DFT results

L10 NiFe (P4/mmm) (+1.5% uniaxial strain along [100]) was studied in optB88-vdW, where its volume equals 11 Å³ per atom. As measured, unstrained NiFe (P4/mmm) has a volume of 11.49 Å³/atom (diffraction).